LiO in P-62m
functional: r2SCAN
calculated direct band gap: 3.436 eV
experiment: LiO (P63/mmc): optical gap 3.0 eV (powder, 295 K, UV/Vis diffuse reflectance)

B2Lu2O4SSe in Cm, no. 8
functional: r2SCAN
calculated direct band gap: 3.619 eV

lead strontium sulfide (Pb2SrS3) in Immm, no. 71, using the Ba2SrS3 cell parameters
functional: HSE06
calculated direct band gap: 2.327 eV

InAl4P2Sb3 in R3m
functional: MGGAC
calculated direct band gap: 0.664 eV

Mg2SiO4 (dimagnesium silicate) in I-42d, no. 122
functional: r2SCAN
calculated direct band gap: 5.393 eV
experiment: Mg2SiO4 (forsterite, Pnma): band gap 7.8 eV

orthorhombic germanium(II) sulfide, uniaxial strain ε = -0.8% along [001]
functional: TM
calculated direct band gap: 1.169 eV
experiment: unstrained GeS (Pnma): smallest direct gap 1.6 eV (single crystal, room-temperature absorption)

CdCu2S2Se2Ti in Fmm2, no. 42
functional: HSE06
calculated direct band gap: 1.728 eV

Cl3H4NPb in R3, no. 146, shear strain of +3.38% between the [1-100] and [0001] directions
functional: DD-RSH-CAM
calculated direct band gap: 4.796 eV

Ga6PAs5 in P3m1
functional: HSE06
calculated direct band gap: 1.470 eV

Tl2O (dithallium oxide) in P-3m1, no. 164, using the Cs2O cell parameters
functional: rev-vdW-DF2
calculated direct band gap: 0.283 eV

Al2AsIn2P3 in P3m1, no. 156
functional: HSE06
calculated direct band gap: 1.805 eV

Mg2OS in Pmmn, no. 59, under 6 GPa pressure
functional: WC
calculated direct band gap: 3.198 eV

Li4AgAu3O4 in C2/m
functional: HSE06
calculated direct band gap: 1.894 eV
mh* (harmonic average over directions): 0.354 mₑ

Al2BP3 in I-4m2, no. 119, shear strain of +6.75% between the [110] and [001] directions
functional: LDA
calculated direct band gap: 0.856 eV

GePbSi4 in P3m1, no. 156
functional: HSE06
remark: doubtful
calculated direct band gap: 0.227 eV

TeO3 (tellurium(VI) oxide) in R-3c, no. 167, -3% equibiaxial strain in (11-20)
functional: HSE06
calculated direct band gap: 3.383 eV